Computed values

A neutral missing N atom (V_N) (next to 6 Sc) in rhombohedral YSc2In2N5 (R-3m) (calculated in a cell of 30 atoms) was studied in GGA-PBEsol, where its theoretical largest spacing between adjacent energy levels near the Fermi level equals 0.835 eV and its theoretical energy of the lowest unoccupied state relative to the highest occupied state equals 0.000 eV.

Within r2SCAN meta-GGA, fluorite-type Al2Cu(111) (6.6 Å thin film) is found to have a DOS near EF (about ±0.2 eV) of 0.534 states/eV per atom.

monoclinic Cd3Zn2Se4Te (Cm) was studied in Stillinger-Weber (force field), where its mean atomic volume equals 26.8 Å3/atom.

Within r2SCAN meta-GGA, orthorhombic BiSeI (Pnma) is found to have an enthalpy of formation of -0.56 eV per atom. In the lab, BiSeI (Pnma) shows a formation enthalpy of -27.2 kcal/mol (vapour pressure measurement).

orthorhombic CoNiGeSi(010) (Pmc21) (5.9 Å thin film) was studied in GGA-PBEsol, where its work function equals 4.36 eV.

B1 ScN was studied in LAK, where its mean atomic volume equals 11.7 Å3/atom. In the lab, it shows a volume of 11.39 Å³/atom (diffraction).

A P-for-N substitution (P_N) (next to 4 Hf and 2 Ti) in tetragonal Hf3TiN4 (I4/mmm) (1 in every 16 substituted) was studied in GGA-PBE, where its a-axis lattice constant equals 4.530 Å, its cell parameter along the c axis equals 9.097 Å, its average bond length at the dopant site (6 nearest neighbors) equals 2.423 Å and its change in cell volume per atom equals 3.439 %.

Within r2SCAN meta-GGA, a Cd-for-Al substitution (Cd_Al) in rhombohedral AlInGa2O6 (R3) (1 in every 4 substituted) is found to have an energy of substitution of 7.48 eV.

The (001) surface of rock-salt HfN (Fm-3m) (11.3 Å film) was studied in GGA-PBEsol, where its DOS near EF (about ±0.2 eV) equals 0.319 states/eV per atom.

Within r2SCAN meta-GGA, cubic ScGa(110) (Pm-3m) (14.2 Å thin film) (remark: doubtful: it includes the strain energy of another functional's geometry) is found to have a surface energy per unit area of 1.22 J/m².

tetragonal CoAgAl2(110) (P4/mmm) (4.0 Å thin film) was studied in vdW-DF-C09 (remark: doubtful), where its work function equals 4.45 eV.

Within GGA-PBEsol, hexagonal LiCdC12 (P6/mmm) is found to have an a-axis lattice constant of 4.285 Å and a cell parameter along the c axis of 10.65 Å.

A 2D sheet of monoclinic Bi2Sb2SeTe5 (Pm) (N = 2 layers) was studied in HSE06@PBE, where its theoretical direct band gap equals 0.744 eV.

Within GGA-PBEsol, orthorhombic Ga3NAs2(100) (Imm2) (3.7 Å thin film) is found to have an average distance from each atom to its closest neighbor of 2.041 Å, a slab thickness between the outermost nuclei of 2.895 Å and a shortest interatomic distance d_min of 1.851 Å.

cubic ZrNb3N4 (Pm-3m) was studied in SevenNet-0 (machine-learned potential), where its mean atomic volume equals 11.4 Å3/atom.

A N-for-C substitution (N_C) (site 2 of 8) in trigonal TaSi3C4 (P3m1) (12.5% N doping) was studied in GGA-PBE, where its DOS near EF (about ±0.4 eV) equals 0.195 states/eV per atom.